Calculated properties

Task: estimate the PBEsol result for rhombohedral zinc silicon nitride [R3m, No. 160] (ε_biax = -1.2% in the (0001) plane) (remark: without LO-TO splitting).
Answer: top optical phonon 1014 cm⁻¹

Q: What does MS2 give for cubic thallium lead triiodide [Pm-3m, No. 221] (remark: without LO-TO splitting)?
A: The top optical phonon is 82 cm⁻¹.

Task: estimate the vdW-DF-C09 result for t-tellurium (under 3 GPa) (remark: without LO-TO splitting).
Answer: top optical phonon 124 cm⁻¹
Experimentally, Te (P3221) at ambient pressure has a highest zone-centre phonon of 142 cm⁻¹ (Raman).

Task: estimate the PBE result for an isolated sheet of tantalum(IV) sulfide (under an in-plane biaxial strain of +1%) (remark: without LO-TO splitting).
Answer: top optical phonon 383 cm⁻¹

Task: estimate the GFN1-xTB (tight binding) result for zinc-blende indium(III) nitride (uniaxial strain ∥ [110]: -1.5%) (remark: without LO-TO splitting).
Answer: top optical phonon 428 cm⁻¹
When InN (F-43m) is measured, the highest zone-centre phonon is 457 cm⁻¹ (film, Raman scattering).

Q: What does PBE give for cubic barium difluoride [Fm-3m, No. 225] (remark: without LO-TO splitting)?
A: The top optical phonon is 236 cm⁻¹.
In experiments on BaF2 (Fm-3m), the highest zone-centre phonon is 240.9 cm⁻¹ (fluorite, single crystal, 300 K, Raman spectroscopy).

Task: estimate the PET-OMat-S (machine-learned potential) result for Al2AsSb [P3m1] (-2% biaxial strain in the (0001) plane) (remark: without LO-TO splitting).
Answer: top optical phonon 352 cm⁻¹

Q: What does PET-OMat-S (machine-learned potential) give for tetragonal HgCdSe2 [P-4m2, No. 115] (ε_biax = -4.5% in the (001) plane) (remark: without LO-TO splitting)?
A: The top optical phonon is 170 cm⁻¹.

Q: What does PBEsol give for B1 scandium monoantimonide (remark: without LO-TO splitting)?
A: The top optical phonon is 219 cm⁻¹.

Task: estimate the PBE result for rhombohedral ZnPbSeTe [R3m, No. 160] (remark: without LO-TO splitting).
Answer: top optical phonon 190 cm⁻¹

Q: What does PET-OMat-S (machine-learned potential) give for tetragonal Sc2YN3 [I4/mmm, No. 139] (remark: without LO-TO splitting)?
A: The top optical phonon is 572 cm⁻¹.

Task: estimate the MACE-MPA-0 (machine-learned potential) result for cubic Hf2SrBaO6 [Fm-3m, No. 225] (remark: without LO-TO splitting).
Answer: top optical phonon 794 cm⁻¹